DFT results

We ran r2SCAN+SOC on W2NbSi6 (Fmmm) and found that its calculated E_gap is 0.00 eV. We ran DFT-PBEsol on CuAgAl2Se2Te2 (P1) and found that its lowest zone-centre optic mode frequency (negative when imaginary) is 42.57 cm^-1. We ran DFT-r2SCAN on Zr2NbIr2 (Immm) and found that its B_0 is 189 GPa. We ran DFT (LDA) on AlGeTe3 (P-31m) and found that its average electron effective mass is 0.36 m_e. When lead diselenide (Pa-3) is calculated with rev-vdW-DF2, the calculated E_g^dir is 0.538 eV. When Pb2ZnO2I2 (C2/m) is calculated with rVV10, the ΔH_f is -1.23 eV/atom. We ran DFT-r2SCAN on AuCoPd2As2 (P-4m2) and found that its mass density is 10.76 g/cm^3, its mean nearest-neighbor separation is 2.500 Å, its unit-cell edge length a is 3.869 Å, its lattice constant c is 6.380 Å and its average nearest-neighbor distance at the 12-coordinate Au site is 2.752 Å. We ran MACE-MPA-0 (machine-learned potential) on WMoRuCu (Pmm2) (remark: without LO-TO splitting) and found that its top zone-centre optical mode is 220 cm^-1. We ran MACE-MPA-0 (machine-learned potential) on NiPdAgIn (Pmmm) and found that its lowest zone-centre optic mode frequency (negative when imaginary) is 80.10 cm^-1. We ran r2SCAN+D3(BJ) on ScBiSb2Se2Te4 (Pm) (+0.5% biaxial strain in the (010) plane) and found that its E(ε) − E(0) is 0.276 meV atom⁻¹ and its half-trace of the in-plane stress tensor (compression negative) is 0.284 GPa. We ran optB88-vdW on LuAlBr6 (C2) and found that its calculated E_gap is 3.24 eV. We ran DFT-PBEsol on Ga3AlSbAs3 (Pmm2) and found that its average electron effective mass is 0.03 m_e. When sodium antimonite (C2/c) is calculated with DFT-r2SCAN, the calculated E_gap is 1.78 eV. We ran DFT-r2SCAN on KAgSnCl6 (P312) and found that its average electron effective mass is 0.97 m_e. When ordered Sn0.2Si0.8C (I-4) is calculated with DFT-PBEsol, the B_0 is 203 GPa. When δ′-niobium mononitride (P6_3/mmc) (uniaxial strain ∥ [1-100]: +0.75%) is calculated with DFT (LDA), the average volume per atom is 10.5 Å³ per atom. Measurements on unstrained NbN (P63/mmc) find a volume of 10.55 Å³/atom (diffraction). When In4BAs2PSb2 (Cm) (-2.4% biaxial strain in the (001) plane) is calculated with DFT-r2SCAN (remark: without LO-TO splitting), the top zone-centre optical mode is 579 cm^-1. We ran DFT-PBEsol on sinoite (disilicon dinitride oxide) ((010) in-plane biaxial strain of -3%) (remark: without LO-TO splitting) and found that its top zone-centre optical mode is 1084 cm^-1. We ran MS2 on ScRhGa5 (P4/mmm) and found that its calculated E_gap is 0.00 eV. When KCuO (Cmcm) is calculated with r2SCAN+D3(BJ)-ATM, the calculated E_g^dir is 1.332 eV. When WMoSiN (Pmm2) is calculated with DFT-HSE06 (remark: doubtful: it includes the strain energy of another functional's geometry), the ΔH_f is -0.06 eV/atom. We ran DFT-r2SCAN on CaTi2O5 (C2) and found that its ΔH_f is -3.37 eV/atom. We ran optPBE-vdW on Cd2Be3STe4 (R3m) and found that its average electron effective mass is 0.18 m_e. We ran DFT (LDA) on AlCoRuNi (Pmmm) (remark: doubtful: it includes the strain energy of another functional's geometry) and found that its ΔH_f is -0.21 eV/atom. When D0a TiCu3 (uniaxial strain ∥ [010]: -1%) is calculated with OFR2, the density of states N(E) averaged over approximately E_F ± 0.2 eV is 0.646 states/eV per atom. We ran DFT (LDA) on ordered CdS0.75Te0.25 (Cm) and found that its B_0 is 57 GPa. When Hf2TiS3Se3 (R3) is calculated with r2SCAN+rVV10, the average volume per atom is 22.8 Å³ per atom. When PdAuAgIn (I-4m2) (-2.4% biaxial strain in the (100) plane) is calculated with TM, the density of states N(E) averaged over approximately E_F ± 0.2 eV is 0.366 states/eV per atom, the mean Fermi velocity ⟨v_F⟩ is 9.573 10⁵ m/s, the E(ε) − E(0) is 7.455 meV atom⁻¹ and the half-trace of the in-plane stress tensor (compression negative) is -3.584 GPa. We ran vdW-DF3-opt2 on WPtNi2 (I-4m2) and found that its average volume per atom is 12.9 Å³ per atom. We ran DFT (LDA) on cesium lead tribromide (R-3c) ((0001) in-plane biaxial strain of -1.5%) (remark: without LO-TO splitting) and found that its top zone-centre optical mode is 173 cm^-1. When YScZn2 (Fm-3m) is calculated with DFT-HSE06 (remark: without LO-TO splitting), the top zone-centre optical mode is 189 cm^-1. We ran GFN1-xTB (tight binding) on InAl4P3As2 (Imm2) ((001) in-plane biaxial strain of -2.4%) and found that its lowest zone-centre optic mode frequency (negative when imaginary) is 49.43 cm^-1.